GGA-PBEsol gives monoclinic InGa2Al2P5 (Pm) a formation energy from the elements of -0.41 eV atom⁻¹. LDA predicts that a cubic Rb2SnBr6(111) slab (film thickness 12.7 Å) has an electron affinity χ of 5.27 eV. GGA-PBEsol gives the neutral H_i defect in cubic Be4ReGa (F-43m) (24 atoms per supercell) a maximum change in position of a host atom of 0.151 Å. As measured, H2NiO2 (P-3m1) has a volume of 7.80 Å³/atom (293 K, diffraction). rev-vdW-DF2 predicts that H2NiO2 (P-3m1) has a volume per atom of 7.6 A^3/atom. In the lab, Si (Fd-3m) shows a volume of 20.02 Å³/atom (diffraction). r²SCAN gives Si a volume per atom of 20.2 A^3/atom. GGA-PBEsol predicts that the neutral V_Y defect in cubic YHg (Pm-3m) (in the yttrium-rich limit, using a cell of 32 atoms) has an E_form of 1.81 eV. r²SCAN gives an orthorhombic PdSi(010) slab (film thickness 8.6 Å) a work function of 4.76 eV. LDA predicts that a CsCl-type CsI(110) slab (Pm-3m) (film thickness 6.4 Å) (remark: doubtful: it includes the strain energy of another functional's geometry) has a surface energy per unit area of 0.20 J/m^2.